{"compound": "hcp Pd", "space_group": "P63/mmc", "method": "LAK", "average volume per atom [Å^3/atom]": 16.4, "expt.": "Pd (Fm-3m): volume = 14.71 Å³/atom (diffraction)"}
{"compound": "lanthanum ferrite (LaFeO3)", "space_group": "R-3c, rhombohedral", "method": "GAM", "remark": "doubtful", "average volume per atom [Å^3/atom]": 12.8, "expt.": "LaFeO3 (Pnma): volume = 12.11 Å³/atom (diffraction)"}